Computed values

ordered MgHf0.5Zr1.5N3 [P3m1] by r2SCAN meta-GGA -> ratio of the second-largest to the largest principal plasma energy 1, solar absorptivity of a planar surface 63 %, luminous transmittance in daylight (200 nm film) 9 %, −Re(ε)/Im(ε) at a wavelength of 555 nm 0.00, reflectance (555 nm) 17 %, reflectance difference between polarizations at 555 nm 0 points
potassium tetraoxorhenate(VII) [I41/a] by r²SCAN+rVV10 -> maximum zone-center phonon frequency without the nonanalytic correction 1000 1/cm, position of the strongest Raman peak between 120 and 400 cm⁻¹ 346 1/cm, Raman efficiency of the most intense line between 120 and 400 cm⁻¹ 71.4 10⁻⁹ per cm and steradian, fraction of the full spectrum's integrated Raman intensity due to the strongest line from 120 to 400 cm⁻¹ 13 %, Raman efficiency summed over all non-longitudinal modes between 120 and 400 cm⁻¹ 195.3 10⁻⁹ per cm and steradian
Si7P9H3 [P3] by r2SCAN meta-GGA -> static dielectric constant ε_0 7.5
GaLiGe2Si5As2 [Cm] by r²SCAN+rVV10 -> calculated VBM–CBM gap 0.48 eV
chromium dichloride [Pnnm] by HSE06 hybrid DFT -> calculated VBM–CBM gap 3.66 eV
Ga4Hf5O16 [C2/m] by r2SCAN meta-GGA -> ρ_calc 7.77 g cm⁻³, energy above the convex hull of competing phases 53 meV/atom, cohesive energy 6.61 eV per atom
bismuth iridate [Imma] by r2SCAN meta-GGA -> formation enthalpy -1.06 eV per atom
WVO4 [Pc] by r²SCAN+U+rVV10 -> ρ_calc 7.68 g cm⁻³, energy above the convex hull of competing phases 31 meV/atom
Zn4SiO6 [I-42d], temperature: 300, bands: hse06, carriers: electrons, doping: 19 by perturbation theory (r²SCAN) -> high-frequency dielectric constant ε_∞ used in the AMSET calculation 3.4
germanium(II) selenide [Pca21] by r²SCAN+D4 -> total magnetic moment per atom 0.00 μB/atom
YSb3Se6 [P21/c] by r2SCAN meta-GGA -> ρ_calc 5.16 g cm⁻³, cohesive energy 3.43 eV per atom
CaLu2O4 [Fd-3m] by r2SCAN meta-GGA -> V/N 14.9 Å^3/atom [experiment: CaLu2O4 (Pnma): volume 13.29 Å³/atom (diffraction)]
r-boron monosulfide [R-3m], (0001)-oriented surface by r²SCAN+rVV10 -> γ_surf 0.15 J/m²
MoNaOBr2F3 [C2/m] by rev-vdW-DF2 -> calculated smallest valence-to-conduction band separation at the same k-point 1.11 eV
SnGeO3 [R-3] by r²SCAN+rVV10 -> shear modulus of elasticity 34 GPa, Young's modulus (Y) 83 GPa
MgZn2S3 [I-4m2] by r²SCAN+rVV10 -> total magnetic moment per atom 0.00 μB/atom
ZnCdMgAs2 [P21/m] by r²SCAN+rVV10 -> ρ_calc 5.73 g cm⁻³, energy above the convex hull of competing phases 26 meV/atom, cohesive energy 2.56 eV per atom
LiCrTe2O6 [P21] by r²SCAN+U -> calculated smallest valence-to-conduction band separation at the same k-point 3.15 eV, calculated band gap with SOC 3.13 eV
gallium monoselenide [Fd-3m] by HSE06 hybrid DFT -> V/N 50.3 Å^3/atom [experiment: GaSe (P63/mmc): volume 24.13 Å³/atom (diffraction)]
ordered Cs0.5K0.5InSb4 [P2] by r²SCAN+rVV10 -> bulk modulus B 16 GPa
TaDyN2S [P3m1] by r2SCAN meta-GGA (remark: 4f levels left out) -> calculated Kane parameter E_p for the transition across the lowest direct bandgap 0.07 eV
SrSnTeO6 [P312] by HSE06 hybrid DFT -> V/N 14.6 Å^3/atom
Ti4HgCa3O12 [P42mc] by r²SCANh -> formation enthalpy -3.13 eV per atom
NbAlLi2O4 [P63/mmc] by r2SCAN meta-GGA -> ρ_calc 4.63 g cm⁻³, cohesive energy 5.82 eV per atom